Simulation summary

SrCu<sub>2</sub>Se<sub>2</sub> [I4/mmm, No. 139] / PET-OMAD-S (machine-learned potential) (remark: without LO-TO splitting) / highest Γ-point phonon frequency: 180 1/cm
zinc-blende BP [F-43m], -1% uniaxial strain along [110] / DFT-PBEsol (remark: without LO-TO splitting) / highest Γ-point phonon frequency: 821 1/cm [lab value: unstrained BP (zinc blende, F-43m): highest zone-centre phonon 794 cm⁻¹ (300 K, Raman scattering)]
AgMo3 [P4/mmm] / PET-OMAD-S (machine-learned potential) (remark: without LO-TO splitting) / highest Γ-point phonon frequency: 228 1/cm
AlNi [R-3m] / PET-OMAD-S (machine-learned potential) (remark: without LO-TO splitting) / highest Γ-point phonon frequency: 339 1/cm
RuCoNiAl3 [P4mm] / DFT-PBEsol (remark: without LO-TO splitting) / highest Γ-point phonon frequency: 391 1/cm
B1 ScAs, (001) biaxial strain, ε = +1.2% / MACE-MPA-0 (machine-learned potential) (remark: without LO-TO splitting) / highest Γ-point phonon frequency: 226 1/cm
Nb<sub>3</sub>WAl<sub>2</sub>C<sub>2</sub> [P3m1, No. 156] / DFT-PBEsol (remark: without LO-TO splitting) / highest Γ-point phonon frequency: 668 1/cm
Al<sub>3</sub>Ag [P4/mmm, No. 123] / PET-OMAD-S (machine-learned potential) (remark: without LO-TO splitting) / highest Γ-point phonon frequency: 292 1/cm
CdSe [P6<sub>3</sub>/mmc, No. 194] / DFT-PBEsol (remark: without LO-TO splitting) / highest Γ-point phonon frequency: 157 1/cm
CaMg2Sb2 [P-3m1] / DFT-PBEsol (remark: without LO-TO splitting) / highest Γ-point phonon frequency: 244 1/cm
half-Heusler TiPtSn / DFT-PBEsol (remark: without LO-TO splitting) / highest Γ-point phonon frequency: 217 1/cm
B31 NiSi / DFT-PBEsol (remark: without LO-TO splitting) / highest Γ-point phonon frequency: 408 1/cm [lab value: NiSi (Pnma): highest zone-centre phonon 398 cm⁻¹ (film, Raman scattering at room temperature)]